At the PBE+SOC level, fcc Pd (remark: doubtful) shows a density of states within about 0.4 eV of the Fermi level of 1.588 states/eV per atom.

According to GFN1-xTB (tight binding), SiC (space group #40) (remark: doubtful: it relaxed to a cell whose proportions differ from the given one's by over 8%) has a density of states within about 0.4 eV of the Fermi level of 0.335 states/eV per atom.

At the r²SCAN level, Li substituting for Pd in L10 PdAu (space group P4/mmm) (1 in 16) (remark: doubtful) shows a density of states within about 0.4 eV of the Fermi level of 0.561 states/eV per atom.

According to PBE+D3(BJ), NbW3S4Se4 (space group #156) has a density of states within about 0.4 eV of the Fermi level of 0.200 states/eV per atom.

According to r²SCAN, a neutral N monovacancy (V_N) (next to 3 Mo and 3 Ta) in WMo2TaN4 (space group #187) (32-atom supercell) has a density of states within about 0.4 eV of the Fermi level of 0.365 states/eV per atom.

According to r²SCAN, Cu substituting for Ru (site 1 of 3) in Ru3Ir5 (space group Amm2) (8.33% Cu) has a density of states within about 0.4 eV of the Fermi level of 0.960 states/eV per atom.

According to r²SCAN, a neutral Te-on-In antisite defect (Te_In) in In2GaTe3 (space group #71) (30-atom supercell) has a density of states within about 0.4 eV of the Fermi level of 0.385 states/eV per atom.

At the PBEsol level, a B-for-C substitution (B_C) (next to 3 Mo and 3 Ti) in TiMo3Al2C2 (space group #156) (1 of 8 replaced) shows a density of states within about 0.4 eV of the Fermi level of 0.458 states/eV per atom.

According to LDA+U, BaSrSbVO6 (space group #6) has a density of states within about 0.4 eV of the Fermi level of 0.109 states/eV per atom, a spin polarisation near the Fermi level of 59.43 % and a largest spin moment on one atom of 0.777 μB.

According to LDA, fcc Co has a density of states within about 0.4 eV of the Fermi level of 1.299 states/eV per atom, a spin polarisation near the Fermi level of -45.77 % and a largest spin moment on one atom of 1.607 μB. In the lab, Co (cubic close-packed (fcc), nanocrystalline, Fm-3m) shows an ordered moment of 1.8 μB (film, 21.6 nm, for Co, 300 K, SQUID magnetometry).

At the r²SCAN level, Mo substituting for Nb in NbPb2 (space group P6222) (16.7% Mo) shows a density of states within about 0.4 eV of the Fermi level of 0.581 states/eV per atom.

At the PBEsol level, Hf substituting for Y in C14 YOs2 (space group P63/mmc) (8.33% Hf) shows a density of states within about 0.4 eV of the Fermi level of 0.925 states/eV per atom.

According to PBEsol, Fe6Co5Ni (space group #47) has a density of states within about 0.4 eV of the Fermi level of 0.890 states/eV per atom, a spin polarisation near the Fermi level of -64.03 % and a largest spin moment on one atom of 2.772 μB.

According to PW91, BaTaO3 (space group #221) has a density of states within about 0.4 eV of the Fermi level of 0.232 states/eV per atom.

At the PBEsol level, Sr5P3O12 (space group #2) (remark: doubtful) shows a density of states within about 0.4 eV of the Fermi level of 0.088 states/eV per atom.

At the PBE level, an In-for-Sn substitution (In_Sn) in NbSn2S6 (space group #164) (25% In doping) shows a density of states within about 0.4 eV of the Fermi level of 0.375 states/eV per atom.

At the PBEsol level, a Sn-for-Al substitution (Sn_Al) in Co4Ti3Al (space group #229) (1 of 4 replaced) shows a density of states within about 0.4 eV of the Fermi level of 0.916 states/eV per atom, a spin polarisation near the Fermi level of 19.04 %, a net spin moment of the cell of 8.672 μB and a largest spin moment on one atom of 0.623 μB.

At the PBEsol level, a Ru-for-Fe substitution (Ru_Fe) in Co2FeSi (space group #225) (1 of 8 replaced) (remark: doubtful) shows a density of states within about 0.4 eV of the Fermi level of 0.809 states/eV per atom, a spin polarisation near the Fermi level of -47.98 % and a net spin moment of the cell of 39.54 μB.

At the r²SCAN level, Mo substituting for Ta in TiTaSi2 (space group P-6m2) (1 in 9) shows a density of states within about 0.4 eV of the Fermi level of 0.464 states/eV per atom.

According to r²SCAN, NbTi3O8 (space group #65) (remark: doubtful) has a density of states within about 0.4 eV of the Fermi level of 0.364 states/eV per atom.

According to PBE, Ta2VSi3C6 (space group #156) has a density of states within about 0.4 eV of the Fermi level of 0.396 states/eV per atom.

According to PBEsol, a neutral Pt self-interstitial (Pt_i) in PtPdTe4 (space group #10) (24-atom supercell) has a density of states within about 0.4 eV of the Fermi level of 0.449 states/eV per atom.

According to r²SCAN, C15 SrPt2 has a density of states within about 0.4 eV of the Fermi level of 0.533 states/eV per atom.

At the WC level, Ta2NbV3N6 (space group #174) shows a density of states within about 0.4 eV of the Fermi level of 0.238 states/eV per atom.

At the r²SCAN level, TaNbCN (space group #160) shows a density of states within about 0.4 eV of the Fermi level of 0.280 states/eV per atom.

According to r²SCAN+rVV10, Mn substituting for Fe in Zr2Fe (space group I4/mcm) (1 in 8) has a density of states within about 0.4 eV of the Fermi level of 1.002 states/eV per atom.

According to PBE, SrGa2 (space group P6/mmm) has a density of states within about 0.4 eV of the Fermi level of 0.456 states/eV per atom.

At the PBEsol level, orthorhombic PtSi(010) surface (space group #62) (5.4-Å-thick slab) shows a density of states within about 0.4 eV of the Fermi level of 0.426 states/eV per atom.

According to PBE, a neutral Li-on-Sb antisite defect (Li_Sb) in LiPd2Sb (space group #225) (32-atom supercell) has a density of states within about 0.4 eV of the Fermi level of 0.417 states/eV per atom.

At the PBEsol level, Ti4NbRuC3N3 (space group #6) shows a density of states within about 0.4 eV of the Fermi level of 0.308 states/eV per atom and an energy of mixing from Ti4Nb2C3N3 and Ti4Ru2C3N3 in the Pm structure of -24.97 meV/atom.

At the PBE level, a neutral H interstitial (H_i) in ordered Sn0.5Si4.5C (space group #8) (36-atom supercell) shows a density of states within about 0.4 eV of the Fermi level of 0.145 states/eV per atom.

At the WC level, a Pb-for-Hf substitution (Pb_Hf) in HfZrTi2N4 (space group #139) (1 of 4 replaced) shows a density of states within about 0.4 eV of the Fermi level of 0.391 states/eV per atom.